First-principles data

PET-OMAD-S (machine-learned potential) run on ZnGeAs2 (Ama2) finished: mean atomic volume = 22.5 Å3/atom; vs measured: ZnGeAs2 (I-42d): volume = 22.40 Å³/atom (diffraction)